DFT results

* Pb4Se3Te (R3m): HSE06 formation energy per atom -0.40 eV atom⁻¹
* tetragonal AgTiHf2 (P4/mmm): PET-MAD-S 1.6 (machine-learned potential) modulus of rigidity (Hill average) 36.43 GPa, polycrystalline Young's modulus (Hill) 98.07 GPa, c11 158.7 GPa, c12 58.99 GPa, c13 100.0 GPa, c33 120.0 GPa
* rhombohedral SnMgF6 (R-3): PET-OMat-S (machine-learned potential) (remark: without LO-TO splitting) maximum zone-center phonon frequency (no LO-TO splitting) 599 cm⁻¹
* rhombohedral Ga2Tl2S3Se (R3m): r²SCAN+D3(BJ) formation energy per atom -0.48 eV atom⁻¹
* rhombohedral BiBa2SbO6: GAM formation energy per atom -1.85 eV atom⁻¹
* monoclinic Al2Ga2P3Sb (C2): GFN1-xTB (tight binding) elastic Debye temperature θD 356.7 K
* tetragonal Al2CuPS2 (I-4m2): WC direction-averaged hole mass mh (harmonic mean) 0.577 mₑ
* tetragonal CuTa3 (P4/mmm): PBEsol frequency of the lowest Γ-point optical mode (negative values denote imaginary frequencies) 111.1 cm⁻¹
* tetragonal Ag5Hf (P4/mmm), (001)-plane biaxial strain: -1%: MACE-MPA-0 (machine-learned potential) frequency of the lowest Γ-point optical mode (negative values denote imaginary frequencies) 51.34 cm⁻¹
* orthorhombic TlRb2NO4 (Imm2): PBEsol bulk elastic modulus 31 GPa
* monoclinic Sn2Pd2Ba (C2/m), +0.8% [100] uniaxial strain: PBEsol cell volume per atom 24.5 Å³ per atom
* Ti2TaSb (P4/mmm): optB88-vdW density of states N(E) averaged over approximately EF ± 0.2 eV 0.771 states/eV per atom, mean magnitude of the group velocity on the Fermi surface 3.211 10⁵ m/s
* orthorhombic Sr2ZnSbBi (Cmc21): PBEsol (remark: doubtful: the gap is so narrow that the bands may be inverted) CBM effective mass 0.07 mₑ
* hexagonal HfB2: LDA formation energy per atom -1.10 eV atom⁻¹ [lab value: formation enthalpy -328.5 kJ/mol (298 K, fluorine bomb calorimetry)]
* pyrite-type RuS2 (Pa-3): PBE0 theoretical band gap Eg 2.54 eV [lab value: band gap 1.38 eV]
* B5PAs2Sb2 (Imm2): PBEsol (remark: without LO-TO splitting) maximum zone-center phonon frequency (no LO-TO splitting) 707 cm⁻¹